Benchmark for C14H24N6Rb2 (P-1)

Volume. Calculations give 8.82 Å³/atom with r²SCAN+rVV10. Measurements give 9.30 Å³/atom (150 K, diffraction).